Calculated properties

Q: What does r2SCAN give for K₂Cd₃SiP₄ [P-3m1, No. 164]?
A: The ΔEf is -0.39 eV per atom.

Q: What does r2SCAN+rVV10 give for TiSe₅ [Cmcm, No. 63]?
A: The ΔEf is -0.65 eV per atom.

Q: What does r2SCAN give for Bi₁₆Mg₇InO₄₈ [Fmmm, No. 69]?
A: The ΔEf is -1.37 eV per atom.

Task: estimate the PBEsol result for YSc3O6 [Ia-3].
Answer: ΔEf -3.62 eV per atom

Task: estimate the r2SCAN result for Pt₉Ag₁₇Ge [R3m, No. 160].
Answer: ΔEf -0.06 eV per atom

Q: What does r2SCAN give for Ca4N2S [Pnma]?
A: The ΔEf is -1.42 eV per atom.

Task: estimate the r2SCAN result for Zr₄Co₂In₅ [P2/m, No. 10].
Answer: ΔEf -0.40 eV per atom

Q: What does r2SCAN give for hexagonal rhenium diboride?
A: The ΔEf is -0.46 eV per atom.

Q: What does r2SCAN+rVV10 give for Ag₈FeSb₇S₈ [Cm, No. 8]?
A: The ΔEf is -0.04 eV per atom.

Task: estimate the r2SCAN+rVV10 result for ordered Mg₀.₇₅Zn₀.₂₅S [P-43m, No. 215].
Answer: ΔEf -1.47 eV per atom

Q: What does r2SCAN give for Fe8AuSe15 [P1]?
A: The ΔEf is -0.19 eV per atom.

Task: estimate the r2SCAN result for Pt₂ZnAl [I4/mmm, No. 139] (no spin).
Answer: ΔEf -0.85 eV per atom

Q: What does revTPSS give for Heusler Fe₂MnAl [Fm-3m, No. 225]?
A: The ΔEf is -0.20 eV per atom.

Task: estimate the r2SCAN result for Sr₃In₃Al₂ [Cmcm, No. 63].
Answer: ΔEf -0.49 eV per atom

Q: What does r2SCAN+rVV10 give for tetragonal sodium thioantimonate?
A: The ΔEf is -0.94 eV per atom.

Task: estimate the r2SCAN result for MoRu₄Ga₃ [I4/mmm, No. 139].
Answer: ΔEf -0.34 eV per atom

Q: What does r2SCAN give for ScZrPb [P4/nmm, No. 129]?
A: The ΔEf is -0.48 eV per atom.

Q: What does PBEsol give for Ca7Mg(O2)8 [P1]?
A: The ΔEf is -1.98 eV per atom.

Task: estimate the HSE06+D3 result for CdInSbTe [R3m, No. 160].
Answer: ΔEf -0.28 eV per atom

Task: estimate the r2SCAN result for Zr₆GaTe₂ [P-62m, No. 189].
Answer: ΔEf -0.69 eV per atom

Q: What does r2SCAN+rVV10 give for Ag3BiSe3 [P-31m]?
A: The ΔEf is -0.18 eV per atom.

Task: estimate the r2SCAN+rVV10 result for Bi₂CuO₄ (copper bismuthate) [P4/ncc, No. 130].
Answer: ΔEf -1.22 eV per atom

Q: What does r2SCAN+rVV10 give for ordered Sr₀.₂Ca₀.₈O [C2/m, No. 12]?
A: The ΔEf is -3.22 eV per atom.

Q: What does r2SCAN give for NdB₆ (neodymium hexaboride) [Pm-3m, No. 221]?
A: The ΔEf is -0.54 eV per atom.
In experiments on it, the formation enthalpy is -327 kJ/mol (at 298 K).